{"formula": "IrBi2", "sg": "P21/c", "xc": "revPBE", "theoretical band gap [eV]": 0.00, "expt.": "band gap = 0 eV (monoclinic, a metal, no gap)"}
{"formula": "bismuth trioxide", "sg": "No. 164", "xc": "GW (G0W0@PBE)", "theoretical band gap [eV]": 1.45, "expt.": "Bi2O3 (phase not stated): band gap = 2.8 eV (300 K, direct)"}
{"formula": "WS2", "case": "sheet, +4.5% uniaxial strain along a shortest lattice vector, other dimensions held", "xc": "PBE0@PBE", "theoretical band gap [eV]": 2.44}
{"formula": "InGa3Se4", "sg": "P3m1", "xc": "GW (G0W0@PBEsol)", "theoretical band gap [eV]": 1.25}
{"formula": "VHfSSe3", "sg": "No. 156", "xc": "PBE+D3(BJ)", "theoretical band gap [eV]": 0.00}
{"formula": "Sc2InGaO6", "sg": "No. 146", "case": "(11-20) plane strained biaxially by +1%", "xc": "DFT (PBEsol)", "theoretical band gap [eV]": 3.64}
{"formula": "perovskite potassium trifluoronickelate", "xc": "DFT (PBE)", "remark": "not the ground state", "theoretical band gap [eV]": 0.69, "expt.": "band gap = 6.2 eV (cubic perovskite, approximate value)"}
{"formula": "cubic calcium difluoride", "case": "(001) plane strained biaxially by +1%", "xc": "r2SCAN meta-GGA", "theoretical band gap [eV]": 7.61, "expt.": "unstrained CaF2 (Fm-3m): band gap = 12.0 eV"}
{"formula": "Mo4SSeTe6", "sg": "No. 156", "xc": "HSE06 hybrid DFT", "theoretical band gap [eV]": 0.31}
{"formula": "WNbIrPt", "sg": "No. 25", "case": "cell parameters taken from WMoIrPt", "xc": "revPBE", "theoretical band gap [eV]": 0.00}
{"formula": "SnSi3O8", "sg": "No. 10", "xc": "rSCAN", "theoretical band gap [eV]": 3.73}
{"formula": "Rb2NaYF6", "sg": "No. 225", "case": "cell parameters taken from Cs2NaYF6", "xc": "revPBE", "theoretical band gap [eV]": 6.22}
{"formula": "caesium lead iodide", "sg": "No. 221", "xc": "HSE06@PBE", "theoretical band gap [eV]": 1.57}
{"formula": "W3TaSe5Te3", "sg": "No. 6", "xc": "PBE+D3(BJ)", "theoretical band gap [eV]": 0.00}
{"formula": "NaSnN", "sg": "No. 186", "case": "under uniaxial strain of -2% in the [0001] direction", "xc": "HSE06@PBE", "theoretical band gap [eV]": 1.81}
{"formula": "hexaindium heptasulfide", "sg": "No. 11", "xc": "HSEsol", "theoretical band gap [eV]": 0.60, "expt.": "band gap = 0.75 eV (intrinsic dark conductivity)"}